| formula | space group | case | functional | result | measured |
|---|---|---|---|---|---|
| C10H10Cl2HgN6O2 | P-1 | at 1.5 GPa | r2SCAN+D3(BJ) | unit-cell edge length a 3.666 Å; lattice parameter b 6.182 Å; c 14.21 Å; crystal density 2.762 g/cm³; mean NN distance 1.275 Å; shortest H–X distance (X in the first shell) 1.011 Å | C10H10Cl2HgN6O2 (P-1): a = 3.845, b = 6.417, c = 14.854 Å (single crystal, 298 K, single-crystal X-ray diffraction, on the paper's own axes) |
| ordered Sn2ZnS1.5Se1.5 | C2/m, no. 12 | - | r²SCAN | unit-cell edge length a 20.80 Å; lattice parameter b 3.929 Å; c 7.293 Å; crystal density 5.523 g/cm³; mean NN distance 2.716 Å; conventional unit cell angle β 108.7 ° | - |
| CoGaB2O6 | R-3, no. 148 | FM | PBEsol | unit-cell edge length a 4.600 Å; c 14.17 Å; crystal density 4.724 g/cm³; mean NN distance 1.506 Å | - |
| Co5Ga3 | Cmmm | - | r²SCAN | unit-cell edge length a 5.687 Å; lattice parameter b 8.075 Å; c 4.033 Å; crystal density 9.035 g/cm³; mean NN distance 2.448 Å | - |
| Fe4Pt3Pd | Pmmm, no. 47 | - | r²SCAN | unit-cell edge length a 3.719 Å; lattice parameter b 3.860 Å; c 7.717 Å; crystal density 13.72 g/cm³; mean NN distance 2.674 Å | - |
| HfV8Mo2W | P3m1, no. 156 | - | r²SCAN | unit-cell edge length a 5.008 Å; c 8.074 Å; crystal density 9.105 g/cm³; mean NN distance 2.605 Å; shortest V–X distance (X in the first shell) 2.450 Å; first-shell V bond distance (max.) 2.952 Å | - |
| Sn6H16O4P2 | P-1, no. 2 | - | rVV10 | unit-cell edge length a 5.218 Å; lattice parameter b 7.454 Å; c 11.50 Å; crystal density 3.368 g/cm³; mean NN distance 1.581 Å | - |
| wurtzite-derived Mg2PN3 | - | uniaxial strain ∥ [010]: -1.2% | HSE06 | unit-cell edge length a 9.727 Å; lattice parameter b 5.574 Å; c 4.718 Å; crystal density 3.158 g/cm³; mean NN distance 1.771 Å; shortest P–X distance (X in the first shell) 1.609 Å | Mg2PN3 (Cmc21): a = 9.705 Å (powder X-ray diffraction, on the paper's own axes) |
| FePdS2 | P-6m2, no. 187 | - | PBEsol | unit-cell edge length a 3.055 Å; crystal density 6.397 g/cm³; mean NN distance 2.242 Å; shortest Pd–X distance (X in the first shell) 2.261 Å; first-shell Pd bond distance (max.) 2.261 Å | - |
| Sr4BiSbBr2 | P21/m, no. 11 | - | HSE06 | unit-cell edge length a 9.332 Å; lattice parameter b 4.835 Å; c 13.45 Å; crystal density 4.610 g/cm³; mean NN distance 3.295 Å; conventional unit cell angle β 92.92 ° | - |
| rock-salt SnSe | Fm-3m | - | PBEsol | unit-cell edge length a 5.947 Å; crystal density 6.242 g/cm³; mean NN distance 2.974 Å; shortest Se–X distance (X in the first shell) 2.974 Å; first-shell Se bond distance (max.) 2.974 Å | a = 6.023 Å (NaCl type); SnSe (orthorhombic, Pnma): density 6.18 g/cm³ |
| MgFeC2O6 | R-3, no. 148 | - | r²SCAN | unit-cell edge length a 4.666 Å; c 14.97 Å; crystal density 3.533 g/cm³; mean NN distance 1.455 Å | MgFeC2O6 (pistomesite, R-3c): density 3.42 g/cm³ (single crystal) |
| NbW3S7Se | P3m1 | +1.5% biaxial strain in the (0001) plane | r2SCAN+D3(BJ) | unit-cell edge length a 3.275 Å; c 24.60 Å; crystal density 6.889 g/cm³; mean NN distance 2.443 Å; shortest S–X distance (X in the first shell) 2.418 Å; first-shell S bond distance (max.) 2.458 Å | - |
| C24H28N2O4 | C2/c, no. 15 | P = 3 GPa | r2SCAN+D3(BJ) | unit-cell edge length a 24.12 Å; lattice parameter b 5.124 Å; c 17.68 Å; crystal density 1.513 g/cm³; mean NN distance 1.144 Å; shortest H–X distance (X in the first shell) 1.026 Å | C24H28N2O4 (C2/c): a = 25.558, b = 5.754, c = 18.256 Å (single crystal, 173 K, single-crystal X-ray diffraction, on the paper's own axes) |
| PbSn2ZnTe4 | P4mm, no. 99 | P = 4 GPa | r²SCAN | unit-cell edge length a 4.339 Å; c 12.20 Å; crystal density 7.378 g/cm³; mean NN distance 2.952 Å; shortest Sn–X distance (X in the first shell) 2.914 Å; first-shell Sn bond distance (max.) 3.282 Å | - |
| ordered Si0.5Ge0.25Sn0.25 | P2/m, no. 10 | (010) plane strained biaxially by +0.5% | r²SCAN | unit-cell edge length a 7.104 Å; lattice parameter b 4.062 Å; c 7.145 Å; crystal density 4.229 g/cm³; mean NN distance 2.465 Å; shortest Ge–X distance (X in the first shell) 2.427 Å | - |
| Ti2FeCo | P4/mmm, no. 123 | - | PBEsol | unit-cell edge length a 2.925 Å; c 5.849 Å; crystal density 6.985 g/cm³; mean NN distance 2.530 Å | - |
| ordered GaSe0.25S0.75 | P1, no. 1 | - | HSE06+D3 | unit-cell edge length a 3.636 Å; lattice parameter b 6.294 Å; c 8.252 Å; crystal density 4.128 g/cm³; mean NN distance 2.348 Å | - |
| Tl3SeO4F | I4/mcm, no. 140 | - | r²SCAN | unit-cell edge length a 7.547 Å; c 11.83 Å; crystal density 7.640 g/cm³; mean NN distance 2.162 Å; shortest O–X distance (X in the first shell) 1.661 Å; first-shell O bond distance (max.) 1.661 Å | - |
| Ti8Ru | I4/mmm | at 12 GPa | r²SCAN | unit-cell edge length a 9.565 Å; c 2.993 Å; crystal density 5.870 g/cm³; mean NN distance 2.648 Å; mean distance d_avg of the 14 nearest atoms from the Ru site 2.840 Å | - |
| cubic BaFeO3 | Pm-3m, no. 221 | uniaxial strain ∥ [111]: +1.2% | r²SCAN | unit-cell edge length a 3.951 Å; crystal density 6.495 g/cm³; mean NN distance 2.136 Å; shortest Fe–X distance (X in the first shell) 1.975 Å; first-shell Fe bond distance (max.) 1.975 Å; average Poisson strain -0.232 % | unstrained BaFeO3 (cubic perovskite, Pm-3m): a = 3.97 Å (powder); unstrained BaFeO3 (perovskite type): density 6.303 g/cm³ (X-ray cell volume) |
| LuIn2 | P6/mmm, no. 191 | - | r²SCAN | unit-cell edge length a 4.983 Å; c 3.357 Å; crystal density 9.304 g/cm³; mean NN distance 3.028 Å | - |
| CrB-type ScSi | Cmcm | at 2 GPa | r²SCAN | unit-cell edge length a 3.975 Å; lattice parameter b 9.846 Å; c 3.641 Å; crystal density 3.405 g/cm³; mean NN distance 2.586 Å; shortest Sc–X distance (X in the first shell) 2.756 Å | ScSi (Cmcm): a = 3.988, b = 9.882, c = 3.659 Å (powder, experimental cell quoted from ICSD 42946, on the paper's own axes); ScSi (CrB type, Cmcm) at ambient pressure: density 3.36 g/cm³ |
| AlBiO3 | C2/m | +2% biaxial strain in the (001) plane | r²SCAN | unit-cell edge length a 9.856 Å; lattice parameter b 3.946 Å; c 6.452 Å; crystal density 7.599 g/cm³; mean NN distance 1.933 Å; shortest Al–X distance (X in the first shell) 1.861 Å | unstrained AlBiO3 (perovskite, R3c): density 8.201 g/cm³ (from unit-cell volume) |